ordered Hg0.4Cd0.6Se0.6Te0.4 in No. 160 was studied in DFT-PBEsol, where its V/N equals 30.8 Å3/atom. SnGeO3 in No. 11 was studied in r2SCAN+D3(BJ) (remark: doubtful: it relaxed to a cell whose proportions differ from the given one's by over 8%), where its calculated minimum direct energy gap equals 2.344 eV. the thallium copper indium chloride TlCu2InCl6 in No. 148 (-1.5% uniaxial strain along [11-20]) was studied in PET-OMat-S (machine-learned potential), where its strain energy equals 0.192 meV atom⁻¹ and its uniaxial tensile stress (negative in compression) equals -0.225 GPa. Within DFT-PBEsol, Co4NiCu3 in R-3m is found to have an a-axis lattice constant of 4.965 angstrom, a lattice constant c of 12.16 angstrom, a calculated density of 9.305 g/cm³, a mean nearest-neighbour (NN) spacing of 2.483 angstrom, a minimum distance from Co to its nearest neighbors of 2.483 angstrom and a longest Co–X distance (X = first-shell neighbor) of 2.483 angstrom. Within M06-SX, ordered MgMn2Se2Te0.5S0.5 in No. 8 is found to have an electron effective mass of 0.17 m0. Within DFT-r2SCAN, Hf3Zr2RuN6 in P3m1 is found to have a formation enthalpy of -1.38 eV atom⁻¹. C10H2CuF12O4 in No. 2 (at 2 GPa) was studied in HSE06+D3(BJ), where its calculated E_gap equals 3.74 eV. intermetallic Ag3In2Sn3 in No. 166 was studied in DFT-HSE06 (remark: doubtful: it relaxed to a cell whose proportions differ from the given one's by over 8%), where its mean density of states in a window of roughly ±0.2 eV centred on EF equals 0.308 states/eV per atom. intermetallic BaAu5Zn in No. 119 was studied in DFT-r2SCAN, where its V/N equals 20.6 Å3/atom. intermetallic HfNi6Al in No. 38 was studied in DFT-r2SCAN, where its calculated E_gap equals 0.00 eV. Fe6SnSi in R-3m was studied in WC, where its formation enthalpy equals -0.13 eV atom⁻¹. Within r2SCAN-L, the iron aluminum silicide Fe6AlSi in No. 123 is found to have a V/N of 11.7 Å3/atom. Ba2Na2Te2Se in C2/m was studied in PET-OMat-S (machine-learned potential), where its V/N equals 38.8 Å3/atom. Within r2SCAN+D3(BJ), C18H15IF3NO in No. 1 (remark: doubtful) is found to have an electron effective mass of 2.32 m0. the magnesium tin oxide Mg6SnO8 in No. 225 (+1.5% biaxial strain in the (001) plane) was studied in rigid-ion Morse (force field), where its V/N equals 10.8 Å3/atom. Within DFT-r2SCAN, the magnesium platinum palladium antimonide MgPt4PdSb in No. 123 (-1.5% biaxial strain in the (001) plane) is found to have a mean density of states in a window of roughly ±0.2 eV centred on EF of 0.335 states/eV per atom, a strain energy of 5.414 meV atom⁻¹ and an average of the two in-plane principal stresses (tension taken as positive) of -3.494 GPa. Within HLE16, the zirconium titanium platinum silicide ZrTi2Pt3Si3 in No. 156 (+1% biaxial strain in the (0001) plane) is found to have an electron effective mass of 0.47 m0. Cs2AuBi in Cmcm was studied in DFT-PBEsol, where its vt (polycrystal) equals 0.803 km/s and its θD from the mean sound velocity equals 77.09 K. Within PET-OMAD-S (machine-learned potential), ordered Zr2Te2.5S0.5 in No. 12 is found to have a V/N of 25.4 Å3/atom. the magnesium telluride MgTe in No. 216 (+0.5% biaxial strain in the (110) plane) was studied in DFT-PBEsol, where its V/N equals 33.6 Å3/atom. In the lab, unstrained MgTe (P63mc) shows a volume of 32.42 Å³/atom (diffraction). Within DFT-PBEsol, ThSi2-type YSi2 in I41/amd (-0.5% biaxial strain in the (110) plane) is found to have a mean density of states in a window of roughly ±0.2 eV centred on EF of 0.413 states/eV per atom, a strain energy of 0.555 meV atom⁻¹ and an average of the two in-plane principal stresses (tension taken as positive) of -0.964 GPa. Within DFT-PBEsol, H8P2ClF in No. 216 (remark: without LO-TO splitting) is found to have a maximum zone-center phonon frequency (no LO-TO splitting) of 2251 cm-1. Cs2KHS2O8 in No. 12 was studied in MACE-MPA-0 (machine-learned potential), where its compression modulus equals 20 GPa. Within DFT-PBEsol, ordered MgS0.4Se0.2Te0.4 in No. 8 is found to have a formation enthalpy of -1.11 eV atom⁻¹. Within DFT-r2SCAN, ordered K0.4Li0.6Br in No. 12 is found to have a harmonic mean of the directional hole effective masses of 1.251 m0. Within DFT-PBEsol, the calcium niobium oxide CaNb2O6 in No. 123 is found to have a formation enthalpy of -2.93 eV atom⁻¹. Experimentally, CaNb2O6 (Pbcn) has a formation enthalpy of -2664 kJ/mol (powder, 298.15 K). Within DFT-HSE06, the barium lead silver oxide BaPb2Ag3O6 in No. 12 (remark: doubtful: it includes the strain energy of another functional's geometry) is found to have a formation enthalpy of -0.69 eV atom⁻¹. Within PET-OMAD-S (machine-learned potential), the lithium vanadium telluride Li3VTe4 in No. 215 is found to have a compression modulus of 7 GPa. Within r2SCANh, KHgPS4 in No. 82 is found to have a calculated E_gap of 3.12 eV. MnRhAsO in Pmmn (spins 90° spiral) was studied in DFT-PBEsol, where its mean density of states in a window of roughly ±0.4 eV centred on EF equals 0.466 states/eV per atom, its largest on-site spin moment equals 3.827 Bohr magnetons and its energy difference ΔE with respect to the FM-initialised solution equals -37.90 meV per Mn atom. ordered Hg0.4Cd0.6Te in No. 160 was studied in Stillinger-Weber (force field) (remark: without LO-TO splitting), where its maximum zone-center phonon frequency (no LO-TO splitting) equals 201 cm-1. Mg2V3O8 in C2/m (-3% biaxial strain in the (001) plane) was studied in DFT-r2SCAN, where its V/N equals 10.0 Å3/atom.